Calculated properties

| formula | symmetry | case | functional | remark | result | experiment |
|---|---|---|---|---|---|---|
| barium oxide | P6$_{3}$mc | - | r2SCAN+D3(BJ)-ATM | - | calculated E$_{gap}$ 2.71 eV | BaO (Fm-3m): band gap 4.2 eV (single crystal) |
| Ag10InSn | C2/m | - | r2SCAN | - | electronic density of states near the Fermi level (within about 0.4 eV) 0.264 states/eV per atom | - |
| Ag$_{2}$CdGeSe$_{3}$Te | Cm | (010) in-plane biaxial strain of -0.8% | LDA | - | strain energy per atom 0.859 meV/atom; average in-plane stress (tensile positive) -0.631 GPa | - |
| Pr$_{2}$Cu$_{2}$GeSn | P-6m2 | - | SevenNet-l3i5 (machine-learned potential) | without LO-TO splitting | highest phonon wavenumber at q = 0 (without LO–TO splitting) 205 cm⁻¹ | - |
| TaRuAs | F-43m | - | PBEsol+SOC | - | conduction-band effective mass 0.24 m₀ | - |
| ZrPtNi$_{4}$ | F-43m | - | N12 | - | volume per atom 12.6 Å³ per atom | - |
| Zr$_{2}$CO | R3m | fixed Ti$_{2}$CO cell | r2SCAN | - | electronic density of states near the Fermi level (within about 0.2 eV) 0.139 states/eV per atom; direction-averaged Drude plasma frequency 3.471 eV; bare in-plane plasma frequency ω$_{p}$,ab 3.746 eV; Drude ħω_p (c-axis component) 2.841 eV; direction-averaged ρλ 23.70 10⁻¹⁶ Ω m²; resistivity–mean free path product in the basal plane 20.65 10⁻¹⁶ Ω m² | - |
| MgAu$_{2}$S$_{4}$ | I4$_{1}$/a | - | r2SCAN | doubtful | mean high-frequency relative permittivity 10.96; long-wavelength refractive index n$_{∞}$ averaged over polarisation directions 3.310 | - |
| InGaSb2 | P3m1 | - | HSE06 | - | calculated E$_{gap}$ 0.15 eV | Ga0.5In0.5Sb (alloy, F-43m): band gap 0.34 eV |
| Ga$_{2}$AlN$_{2}$As | Imm2 | - | PET-OMat-S (machine-learned potential) | - | heat of formation -0.42 eV/atom | - |
| γ-gallium selenide | - | - | HSE06+D3 | - | calculated E$_{gap}$ 1.90 eV | band gap 2.0 eV |
| CdBe$_{4}$S$_{4}$Se | R3m | - | r2SCAN | without LO-TO splitting | highest phonon wavenumber at q = 0 (without LO–TO splitting) 639 cm⁻¹ | - |